First-principles data

We ran DFT-r2SCAN on AsPRu(100) surface (P2_1/c, no. 14) and found that its workfunction is 4.8 eV.
When Fe3MnSi4(11-23) surface (R3, no. 146) is calculated with DFT-r2SCAN, the surface energy is 2.0 J/m^2.
When AlMn2O6 (Cmmm, no. 65) is calculated with DFT-r2SCAN, the K0 is 234 GPa.
We ran a calculation of effective masses (r²SCAN on HSE06's structure, without spin-orbit coupling) on C3N6Y2 (R-3c, no. 167) and found that its energy separation between the highest and second-highest valence bands at the VBM k-point is 0.06 eV.
We ran DFT-r2SCAN on CaYAl (P63/mmc) and found that its K0 is 44 GPa.
When CdSnO3 (Pnma) is calculated with DFT-r2SCAN, the net magnetic moment μ is 0.0 μ_B/atom.
We ran DFT-r2SCAN on FN36Si18W9 (P3m1, no. 156) and found that its average volume per atom is 12 A^3/atom.
When As5Mg2Sn2Tl (P1, no. 1) is calculated with DFT-r2SCAN, the K0 is 51 GPa.
When Ni4GaN (Cmmm) is calculated with DFT-r2SCAN, the formation energy per atom is -0.1 eV atom⁻¹.
We ran a hybrid's calculation of manganese's light (HSE06 ΔSCF on r²SCAN+U's structure, scaled to measurement) on F4O20SbSr8Ta3Zn4 (P-1, no. 2) and found that its Eem(Mn²⁺) is 1.44 eV.
We ran the study of adsorption in HSE06 (starting from r²SCAN's structures) on BC6N5Zr12(01-11) surface (P-3m1, no. 164) and found that its E_ads(H) from HSE06 is -0.67 eV, its E_ads(N) from HSE06 is -0.85 eV and its difference in adsorption energies (H minus N) at the HSE06 level is 0.18 eV.
We ran r²SCAN+rVV10 on AlBeCuHgTe4 (I-4, no. 82) and found that its net magnetic moment μ is 0.0 μ_B/atom.